Computed values

Compound  Symmetry  System  Theory  Result  experiment
Zn4La  I4/mmm  -  GGA-PBEsol  density 7.246 g/cm³; mean distance to the nearest neighbour 2.559 Å; lattice constant a 6.197 Å; lattice constant c 4.779 Å; mean distance from the Zn site to its 10 nearest neighbours 2.895 Å  -
Pt2Nb2Ca  I4/mmm  -  r²SCAN  density 9.873 g/cm³; mean distance to the nearest neighbour 2.755 Å; lattice constant a 4.179 Å; lattice constant c 11.87 Å; mean distance from the Nb site to its 4 nearest neighbours 2.673 Å  -
MoVP2  Pmc2_1  2 + 2 superlattice  r²SCAN  density 6.268 g/cm³; mean distance to the nearest neighbour 2.402 Å; lattice constant a 3.154 Å; lattice constant b 6.366 Å; lattice constant c 5.511 Å; mean distance from Mo to its 6 nearest neighbours 2.448 Å  -
CrVMoTiC2  P4mm  -  r²SCAN  density 6.731 g/cm³; mean distance to the nearest neighbour 1.989 Å; lattice constant a 3.068 Å; lattice constant c 7.098 Å; mean distance from the Ti site to its 5 nearest neighbours 2.153 Å  -
In2Na2Se3Te  C2  -  r²SCAN  density 4.136 g/cm³; mean distance to the nearest neighbour 2.690 Å; lattice constant a 12.72 Å; lattice constant b 6.803 Å; lattice constant c 6.939 Å; β of the conventional cell 121.2 °  -
CoScHf  Ima2  -  r²SCAN  density 8.663 g/cm³; mean distance to the nearest neighbour 2.649 Å; mean distance from Sc to its 4 nearest neighbours 2.711 Å; mean distance from Hf to its 4 nearest neighbours 2.659 Å  -
Mg2Ta2IBr7  Cm  -  r2SCAN+D3(BJ)  density 5.745 g/cm³; mean distance to the nearest neighbour 2.650 Å; lattice constant a 12.70 Å; lattice constant b 7.195 Å; lattice constant c 9.182 Å; β of the conventional cell 130.9 °  -
Ag2IrRuLa4  Pm  -  r²SCAN  density 8.263 g/cm³; mean distance to the nearest neighbour 2.866 Å; lattice constant a 6.246 Å; lattice constant b 4.373 Å; lattice constant c 8.411 Å; β of the conventional cell 111.4 °  -
TaAu3  P4/nmm  -  r²SCAN  density 18.14 g/cm³; mean distance to the nearest neighbour 2.853 Å; lattice constant a 3.471 Å; lattice constant c 11.73 Å; mean distance from the Ta site to its 9 nearest neighbours 2.864 Å  -
Sn4CdS5  R-3m  -  r²SCAN  density 5.234 g/cm³; mean distance to the nearest neighbour 2.860 Å; lattice constant a 4.070 Å; lattice constant c 49.59 Å; mean distance from the Cd site to its 6 nearest neighbours 2.776 Å  -
K4Pt2Se3S  C2  -  r²SCAN  density 5.139 g/cm³; mean distance to the nearest neighbour 2.783 Å; lattice constant a 10.34 Å; lattice constant b 7.337 Å; lattice constant c 7.452 Å; β of the conventional cell 111.2 °  -
La3CdO  Pm-3m  +2% uniaxial strain along [110]  r²SCAN  density 6.825 g/cm³; mean distance to the nearest neighbour 2.751 Å; shortest distance from La to its first shell of neighbours 2.530 Å; longest distance from La to its first shell of neighbours 2.560 Å; mean transverse strain -0.514 %  -
Sn2OH2  C2/m  -  r2SCAN+rVV10  density 5.193 g/cm³; mean distance to the nearest neighbour 1.983 Å; lattice constant a 8.609 Å; lattice constant b 7.727 Å; lattice constant c 4.933 Å; β of the conventional cell 95.38 °  -
Hg2CdZnSeTe3  Pmm2  -  HSE  density 6.744 g/cm³; mean distance to the nearest neighbour 2.686 Å; lattice constant a 4.486 Å; lattice constant b 9.048 Å; lattice constant c 6.313 Å; mean distance from Cd to its 4 nearest neighbours 2.817 Å  -
Sn6V5Ta  Immm  -  r²SCAN  density 7.808 g/cm³; mean distance to the nearest neighbour 2.745 Å; lattice constant a 5.522 Å; lattice constant b 9.320 Å; lattice constant c 9.487 Å; mean distance from V to its 10 nearest neighbours 2.773 Å  -
MnSb2  I4/mcm  -  r²SCAN  density 7.505 g/cm³; mean distance to the nearest neighbour 2.928 Å; lattice constant a 6.731 Å; lattice constant c 5.830 Å; mean distance from the Sb site to its 15 nearest neighbours 3.352 Å  -
MoSiC2  R3m  -  r²SCAN  density 5.290 g/cm³; mean distance to the nearest neighbour 1.929 Å; lattice constant a 3.106 Å; lattice constant c 16.68 Å; mean distance from the Mo site to its 4 nearest neighbours 2.049 Å  -
LiGaSe2  P3m1  -  r²SCAN  density 4.176 g/cm³; mean distance to the nearest neighbour 2.376 Å; lattice constant a 3.995 Å; lattice constant c 6.748 Å; mean distance from the Li site to its 4 nearest neighbours 2.483 Å  LiGaSe2 (Pna21): density 4.24 g/cm³ (single crystal, calculated from X-ray cell)
RuWN  P2/m  -  r²SCAN  density 14.36 g/cm³; mean distance to the nearest neighbour 2.121 Å; lattice constant a 4.956 Å; lattice constant b 2.845 Å; lattice constant c 5.138 Å; β of the conventional cell 107.4 °  -
TeO2  Aea2  -  r2SCAN+D3(BJ)  density 6.188 g/cm³; mean distance to the nearest neighbour 1.898 Å; mean distance from the Te site to its 2 nearest neighbours 1.898 Å  TeO2 (tetragonal 422, P41212): density 5990 kg/m³, or 5.99 g/cm³
Co2YGe2  I4/mmm  -  r²SCAN  density 7.533 g/cm³; mean distance to the nearest neighbour 2.463 Å; lattice constant a 3.924 Å; lattice constant c 10.08 Å; mean distance from the Co site to its 4 nearest neighbours 2.313 Å  a = 3.97, c = 10.06 Å (ThCr2Si2-type tetragonal, 300 K, powder x-ray diffraction)
ZrTi5  P-62m  -  r²SCAN  density 4.986 g/cm³; mean distance to the nearest neighbour 2.910 Å; lattice constant a 5.193 Å; lattice constant c 4.713 Å; mean distance from the Zr site to its 12 nearest neighbours 2.992 Å  -
YSi2Ge2  P-3m1  -  r²SCAN  density 4.795 g/cm³; mean distance to the nearest neighbour 2.572 Å; lattice constant a 4.334 Å; lattice constant c 6.182 Å; mean distance from the Si site to its 4 nearest neighbours 2.507 Å  -
Heusler InCu2Y  -  -  r²SCAN  density 7.656 g/cm³; mean distance to the nearest neighbour 2.856 Å; lattice constant a 6.596 Å; mean distance from the Y site to its 8 nearest neighbours 2.856 Å  a = 6.601 Å (MnCu2Al type)
Al3GaAs4  Pm  -  GGA-PBEsol  density 4.087 g/cm³; mean distance to the nearest neighbour 2.455 Å; lattice constant a 6.586 Å; lattice constant b 4.009 Å; lattice constant c 6.931 Å; β of the conventional cell 90.02 °  -
Zn2HgS3  C2  -  r²SCAN  density 5.969 g/cm³; mean distance to the nearest neighbour 2.363 Å; lattice constant a 6.877 Å; lattice constant b 3.775 Å; lattice constant c 9.197 Å; β of the conventional cell 94.90 °  -
LiScNiSi  F-43m  +1.2% biaxial strain in the (001) plane  HSE  density 4.334 g/cm³; mean distance to the nearest neighbour 2.584 Å; shortest distance from Si to its first shell of neighbours 2.584 Å; longest distance from Si to its first shell of neighbours 2.584 Å; strain normal to the (001) plane -0.853 %  -
La3Se2SF3  R32  -  r²SCAN  density 5.853 g/cm³; mean distance to the nearest neighbour 2.655 Å; lattice constant a 7.239 Å; lattice constant c 12.45 Å; mean distance from the La site to its 3 nearest neighbours 2.413 Å  -
DyLuO4  Cm  -  GGA-PBEsol  density 9.013 g/cm³; mean distance to the nearest neighbour 1.965 Å; lattice constant a 6.752 Å; lattice constant b 3.630 Å; lattice constant c 6.067 Å; β of the conventional cell 95.81 °  -
Ag2ZnSiS2Se2  Fmm2  -  HSE  density 4.856 g/cm³; mean distance to the nearest neighbour 2.316 Å; lattice constant a 7.588 Å; lattice constant b 7.825 Å; lattice constant c 12.24 Å; mean distance from the Zn site to its 4 nearest neighbours 2.447 Å  -
Mg2Pd  I4/mmm  -  r²SCAN  density 4.840 g/cm³; mean distance to the nearest neighbour 2.730 Å; lattice constant a 3.243 Å; lattice constant c 10.11 Å; mean distance from the Mg site to its 14 nearest neighbours 3.061 Å  -
SnAuMg4  I422  -  r²SCAN  density 5.200 g/cm³; mean distance to the nearest neighbour 2.898 Å; lattice constant a 6.780 Å; lattice constant c 5.737 Å; mean distance from the Sn site to its 10 nearest neighbours 2.904 Å  -